DFT results

DFT (LDA) gives AlTiN2 [P3m1, trigonal] a calculated energy band gap of 0.0 eV.

DFT-HSE06 predicts that GaLiSiO4 [C2/m, monoclinic] has a calculated energy band gap of 5.5 eV.

r2SCAN+rVV10 predicts that MnP-type PtGe [Pnma, orthorhombic] has a calculated energy band gap of 0.0 eV. In experiments on it, the band gap is 0 eV (B31, a metal, no gap).

r2SCANh gives BeTeO4 [I-4, tetragonal] a calculated energy band gap of 4.4 eV.

GW (G₀W₀@PBEsol) predicts that AlCaLiF6 [P312, trigonal] has a calculated energy band gap of 12.0 eV. As measured, AlCaLiF6 (P-31c) has a band gap of 12.65 eV (single crystal, synchrotron VUV reflection and luminescence excitation spectra).

r2SCANh gives Pb2ScSbO6 [P4/mmm, tetragonal] (ordered, space group P4/mmm, 33% unlike pairs) a calculated energy band gap of 2.6 eV.

DFT-PBEsol gives LaNiAl [P-62m] (on the lattice of LaNiZn) a calculated energy band gap of 0.0 eV. Measurements on unstrained LaNiAl (phase not stated) find a band gap of 0 eV (a metal, no gap).

PBE+U gives Ti2ZrPb3O9 [P4mm, tetragonal] (under biaxial strain of +2.25% in the (001) plane) a calculated energy band gap of 2.2 eV.

SCAN gives Mo2NbN3 [P-6m2, hexagonal] a calculated energy band gap of 0.0 eV.

DFT-PBEsol gives Pt4Pd3NiSi8 [Pm] (+3% biaxial strain in the (001) plane, other dimensions held) a calculated energy band gap of 0.0 eV.

DFT-r2SCAN predicts that ordered NaTa0.5Nb0.5O3 [R3, rhombohedral] has a calculated energy band gap of 4.8 eV.

HSE06@PBE predicts that a two-dimensional structure of ordered Sn0.5Si0.5SSe (biaxially strained in plane by +6%) has a calculated energy band gap of 1.1 eV.

rev-vdW-DF2 predicts that Hf2ZrTiS2Se6 [Cm] has a calculated energy band gap of 0.0 eV.

HSE06@PBE predicts that NbBiLi2O6 [R3, rhombohedral] (under biaxial strain of +2% in the (10-10) plane) has a calculated energy band gap of 2.5 eV.

DFT-HSE06 predicts that SnZrGe2O8 [Cmmm, orthorhombic] has a calculated energy band gap of 3.6 eV.

RPBE predicts that NiRhMnSi [F-43m, cubic] has a calculated energy band gap of 0.0 eV.